Computed values

Compound	Symmetry	System	lab value	Functional	Remark	Result
ScMn4Al8	I4/mmm	+1.5% uniaxial strain along [100], other dimensions held	-	WC	-	electronic density of states near the Fermi level (within about 0.4 eV) 0.675 states/eV per atom
Ca6O4SeS	P-3m1	-	-	WC	-	calculated smallest valence-to-conduction band gap at the same k-point 1.690 eV
Li2Mn3GaO8	P2/c	-	-	PBE+U	-	maximum local spin moment 3.900 μB
MoW6Co	P-6m2	-	-	GGA-PBE	-	net magnetization 0.12 μ_B/atom
YGaAl2N4	P-42m	-	-	LDA (VWN)	-	calculated smallest valence-to-conduction band gap at the same k-point 2.555 eV
Nb2Ti6Si7Ge	Pmmm	at 4 gigapascals	-	PET-MAD-S 1.6 (machine-learned potential)	-	average volume per atom 14.5 Å^3/atom
Li2TaNbSe6	R3	-	-	GGA-PBE	-	electron band mass 0.34 m₀
Ca2PI	R-3m	-1.2% uniaxial strain along [11-20]	-	HSE06@PBE	-	calculated smallest valence-to-conduction band gap at the same k-point 2.832 eV
CaCu5-type SrPt5	-	-	volume = 18.35 Å³/atom (diffraction)	PET-OMAD-S (machine-learned potential)	-	average volume per atom 18.3 Å^3/atom
Li2CuW2O8	P-1	-	-	revPBE	-	net magnetization 0.08 μ_B/atom
PtP2SnSe6	C2	+1% uniaxial strain along [001]	-	HSE06@PBE	-	calculated band gap 1.11 eV
B2 VMn	-	-	-	GGA-PBE	doubtful: it includes the strain energy of another functional's geometry	formation energy per atom -0.30 eV/atom
CoF2	P42/mnm	-1.2% biaxial strain in the (001) plane	unstrained CoF2 (P42/mnm): volume = 11.69 Å³/atom (diffraction)	r²SCAN	-	average volume per atom 11.4 Å^3/atom
In2Ag3Sn2	C2/m	-	-	GGA-PBE	-	theoretical density 8.182 g/cm3; average nearest-neighbour interatomic distance 2.959 Å; lattice parameter a 5.912 Å; lattice parameter b 3.418 Å; c-axis lattice parameter 16.00 Å; interaxial angle β in the conventional cell 96.94 deg
Hg3S2Se	C2	-	-	PBE+D3(BJ)	-	formation energy per atom -0.19 eV/atom
α-Ti	P63/mmc	+0.5% biaxial strain in the (0001) plane	-	MACE-MPA-0 (machine-learned potential)	without LO-TO splitting	highest-frequency Γ mode without LO–TO splitting 113 cm⁻¹
tetragonal NaNbO3	P4/mbm	-	-	SevenNet-0 (machine-learned potential)	-	relative total energy (R3c phase taken as zero) 15.72 meV per atom
SnSi4C	P3m1	(0001) biaxial strain, ε = +1.6%	-	r²SCAN	-	electronic density of states near the Fermi level (within about 0.2 eV) 0.141 states/eV per atom; total energy per atom referenced to zero strain 4.541 meV per atom; avg. in-plane stress (+ = tension) 2.547 GPa
Y2In	P6_3/mmc	-	-	vdW-DF-cx	-	electronic density of states near the Fermi level (within about 0.2 eV) 1.303 states/eV per atom
TiVO4	P-42_1m	(001) biaxial strain, ε = +1%	-	GGA-PBEsol	-	net magnetization 0.17 μ_B/atom
Hg4SnSe4Te	R3m	-	-	GGA-PBEsol	-	formation energy per atom -0.29 eV/atom
Li2VNbO6	P4/m	-	-	GGA-PBEsol	-	bulk elastic modulus 159 GPa
Ba2SnTiO6	Fm-3m	-	-	GGA-PBEsol	without LO-TO splitting	highest-frequency Γ mode without LO–TO splitting 739 cm⁻¹
marcasite FeS2	Pnnm	-2% biaxial strain in the (001) plane	-	GGA-PBE	-	calculated smallest valence-to-conduction band gap at the same k-point 1.246 eV